Computed values

| compound | symmetry | system | method | remark | result | expt. |
|---|---|---|---|---|---|---|
| Ga2NP | P3m1 | +2.4% uniaxial strain parallel to [0001] | r²SCAN+SOC | - | average DOS within approximately ±0.2 eV of the Fermi level 0.073 states/eV per atom | - |
| Co | Fm-3m | - | PW91 | - | average DOS within approximately ±0.2 eV of the Fermi level 1.128 states/eV per atom; avg. Fermi velocity v_F 3.794 10⁵ m/s; spin polarization ratio near the Fermi energy -73.62 %; largest on-site spin moment 1.665 μB | Co (cubic close-packed (fcc), nanocrystalline, Fm-3m): ordered moment 1.8 μB (film, 21.6 nm, for Co, 300 K, SQUID magnetometry) |
| CoCu3 | Cmmm | - | PBEsol | - | average DOS within approximately ±0.2 eV of the Fermi level 0.680 states/eV per atom; spin polarization ratio near the Fermi energy -47.96 %; polycrystalline shear modulus in the Voigt-Reuss-Hill approximation 70.51 GPa; E_VRH 187.1 GPa; largest on-site spin moment 1.321 μB; VRH Poisson's ratio 0.327 | - |
| Hf4CN3 | Pm-3m | (001) in-plane biaxial strain of +1% | LDA | - | average DOS within approximately ±0.2 eV of the Fermi level 0.275 states/eV per atom | - |
| Ba2Si3 | Imm2 | - | PBEsol | - | average DOS within approximately ±0.2 eV of the Fermi level 0.611 states/eV per atom | - |
| TiMoSi2 | Pmc21 | (100) in-plane biaxial strain of +0.75% | PBE | - | average DOS within approximately ±0.2 eV of the Fermi level 0.790 states/eV per atom; E_strain 1.102 meV atom⁻¹; direction-averaged in-plane stress σ_ip (positive for tension) 1.735 GPa | - |
| FePtB2 | Amm2 | same cell size and shape as FeNiB2 | r2SCAN | - | average DOS within approximately ±0.2 eV of the Fermi level 0.258 states/eV per atom; avg. Fermi velocity v_F 5.041 10⁵ m/s; spin polarization ratio near the Fermi energy 6.79 %; largest on-site spin moment 1.360 μB | - |
| Nb2O3Se | P3m1 | (0001) in-plane biaxial strain of -3% | r2SCAN | - | average DOS within approximately ±0.2 eV of the Fermi level 1.066 states/eV per atom | - |
| PbCaVO4 | I4mm | - | r²SCAN+rVV10 | - | average DOS within approximately ±0.2 eV of the Fermi level 0.228 states/eV per atom; spin polarization ratio near the Fermi energy 95.59 %; largest on-site spin moment 1.009 μB | - |
| NbTiSe3Te | P3m1 | - | LDA (VWN) | - | average DOS within approximately ±0.2 eV of the Fermi level 0.801 states/eV per atom | - |
| Lu2ScNb | Pmm2 | - | LAK | - | average DOS within approximately ±0.2 eV of the Fermi level 0.957 states/eV per atom; avg. Fermi velocity v_F 2.578 10⁵ m/s | - |
| IrMoO5 | Amm2 | - | r2SCAN | - | average DOS within approximately ±0.2 eV of the Fermi level 0.244 states/eV per atom | - |
| Ni2GaAs | Pmn21 | +2% uniaxial strain parallel to [010] | LDA | - | average DOS within approximately ±0.2 eV of the Fermi level 0.395 states/eV per atom | - |
| ZrTiSi2 | Pmm2 | at 15 GPa | PBE | - | average DOS within approximately ±0.2 eV of the Fermi level 0.494 states/eV per atom; avg. Fermi velocity v_F 5.078 10⁵ m/s | - |
| B1 InN | - | - | PW91 | doubtful | average DOS within approximately ±0.2 eV of the Fermi level 0.015 states/eV per atom | - |
| Pd5B | I4/mmm | - | r²SCAN+rVV10 | - | average DOS within approximately ±0.2 eV of the Fermi level 0.643 states/eV per atom | - |